| crystal | space group | functional | calculated bandgap [eV] | observed |
|---|---|---|---|---|
| GaN₃ | C2/c | hybrid DFT (HSE06) | 2.20 | - |
| TiWMoO8 | P21 | DD-r²SCANH with spin-orbit coupling | 3.22 | - |
| LaCu₂BS₄ | P3₁21 | DFT (r2SCAN) | 1.57 | - |
| WSi₂ | P6₃/mmc | hybrid DFT (HSE06) | 0.00 | WSi2 (hexagonal, P6222): band gap 0.4 eV (film, resistivity vs temperature) |
| Mg₂Si₅O₁₂ | C222 | hybrid DFT (HSE06) | 6.58 | - |
| LiBa₂AgB₂S₆ | P2₁/c | hybrid DFT (HSE06) | 3.45 | - |
| CaMg₂Ga₂P₄ | R3̄m | DFT (r2SCAN) | 0.65 | - |
| Na₂PtH₄ | I4/mmm | PBE0 | 3.94 | - |
| LiZrIrSn | F4̄3m | r²SCANh | 2.29 | - |
| Sb(BO3)(TeO3) | P-1 | DD-RSH-CAM with spin-orbit coupling | 5.47 | - |
| GeS₂ | P3̄m1 | HSE06+D3 | 1.32 | GeS2 (phase not stated): band gap 3.4 eV |
| MgZn₃S₄ | I4̄2m | hybrid DFT (HSE06) | 3.67 | Zn0.75Mg0.25S (alloy, P63mc): band gap 3.95 eV (film, 300 K, optical transmission) |
| LuHfVB₆ | Pbam | hybrid DFT (HSE06) | 0.00 | - |
| CsRbBi₂ | P2₁/c | hybrid DFT (HSE06) | 0.69 | - |
| HfW₂O₈ | C2/m | hybrid DFT (HSE06) | 4.74 | - |
| full-Heusler Ru₂TiSi | - | hybrid DFT (HSE06) | 0.73 | band gap 0.24 eV (polycrystal) |
| Na₄NiPtO₄ | Pmmm | DFT (r2SCAN) | 1.22 | - |
| Hf₂ZrO₃N₂ | Cmcm | hybrid DFT (HSE06) | 4.43 | - |
| GeRuO4 | Cmmm | hybrid DFT (HSE06) | 1.91 | - |
| B₆As₂P | Fddd | hybrid DFT (HSE06) | 2.03 | - |
| Ti2GeO6 | I41/amd | DD-RSH-CAM with spin-orbit coupling | 4.98 | - |
| MgVO₂ | R3̄m | r²SCAN+U | 2.43 | - |
| KCuTe₄ | P2₁2₁2₁ | hybrid DFT (HSE06) | 1.10 | - |
| KBaSr₂Sc₂W₂O₁₂ | P4̄m2 | r²SCAN+rVV10 | 0.00 | - |